Calculated properties

AlBS₃ [Cc, monoclinic] by DFT-r2SCAN -> calculated band gap E_g 2.45 eV
CuAg₄I₅ [P4/n, tetragonal] by DD-r2SCANH with spin-orbit coupling -> calculated band gap E_g 2.68 eV
In₅CuTe₈ [I4̄m2, tetragonal] by DFT-HSE06 -> calculated band gap E_g 0.94 eV [experiment: In5CuTe8 (alloy, I-42m): band gap 0.94 eV (UV-vis absorption)]
Cu₂BaGeSe₄ [P3₁21, trigonal] by DFT-HSE06 -> calculated band gap E_g 1.67 eV [experiment: band gap 1.88 eV (powder)]
Ga₂CuTi₁₀Sb₅ [Cm, monoclinic] by DFT-HSE06 -> calculated band gap E_g 0.00 eV
CaBa₂O₃ [P3̄m1, trigonal] by TASK -> calculated band gap E_g 3.69 eV
ZnYO₂F [R3m, rhombohedral] by evGW0 -> calculated band gap E_g 6.17 eV
W₂LuCsO₈ [P3̄m1, trigonal] by DFT-HSE06 -> calculated band gap E_g 6.25 eV
SnGe₃O₈ [Cmmm, orthorhombic] by DFT-HSE06 -> calculated band gap E_g 3.27 eV
MnZnSe₂ [I4̄2d, tetragonal] by DFT-HSE06 -> calculated band gap E_g 2.85 eV
NbHf₁₀CoBa₁₂O₃₆ [R3m, rhombohedral] by DFT-HSE06 -> calculated band gap E_g 3.68 eV
LaGeSbO6 [P312] by DFT-HSE06 -> calculated band gap E_g 5.61 eV
Cr₂SrK₂O₈ [R3̄m, rhombohedral] by r2SCAN+rVV10 -> calculated band gap E_g 3.11 eV
Cu₃Pd₄H₃ [I4mm, tetragonal] by r2SCAN+rVV10 -> calculated band gap E_g 0.00 eV
AgRh₄P₁₂ [Im3̄, cubic] by r2SCAN+rVV10 -> calculated band gap E_g 0.00 eV
PbPoSe₃ [R3m, rhombohedral] by DFT-HSE06 (remark: without spin-orbit coupling) -> calculated band gap E_g 0.08 eV
ScNdTe₂ [R3̄m, rhombohedral] by DFT-r2SCAN (remark: 4f levels left out) -> calculated band gap E_g 0.00 eV
zeta-divanadium pentoxide [C2/m, monoclinic] by DFT-HSE06 -> calculated band gap E_g 2.85 eV [experiment: V2O5 (Pmmn): band gap 2.1 eV]
Ge₈Se₇S [P1̄, triclinic] by DD-RSH-CAM with spin-orbit coupling -> calculated band gap E_g 1.35 eV
Al₄C₂SeS [I4̄, tetragonal] by DFT-r2SCAN -> calculated band gap E_g 1.87 eV
zincblende SnSi by HSE06 with spin-orbit coupling -> calculated band gap E_g 0.99 eV
W₂ZrN₄ [Pbcn, orthorhombic] by DFT-HSE06 -> calculated band gap E_g 1.23 eV
SnGe₂O₆ [Pbcn, orthorhombic] by DFT-HSE06 -> calculated band gap E_g 3.75 eV
ZnCdHg [C2/c, monoclinic] by r2SCAN+rVV10 -> calculated band gap E_g 0.00 eV
Rb6MnInO6 [P21] by r2SCANh -> calculated band gap E_g 2.21 eV
Y3ONS2 [C2/m] by DFT-r2SCAN -> calculated band gap E_g 2.59 eV
HfHo₂O₂N₂ [Pbam, orthorhombic] by DFT-r2SCAN (remark: 4f levels left out) -> calculated band gap E_g 1.26 eV
Cu4CdZnO8 [P2/c] by DFT-r2SCAN -> calculated band gap E_g 0.68 eV
Sn₂SbAsTe₂ [P3m1, trigonal] by r2SCAN+rVV10 -> calculated band gap E_g 0.00 eV
PtZnAg₂O₄ [P2/m, monoclinic] by DFT-HSE06 -> calculated band gap E_g 1.40 eV
BeCu₂SiSe₄ [I4̄2m, tetragonal] by DD-RSH-CAM with spin-orbit coupling -> calculated band gap E_g 2.02 eV
Y2NS [R-3m] by DFT-r2SCAN -> calculated band gap E_g 0.00 eV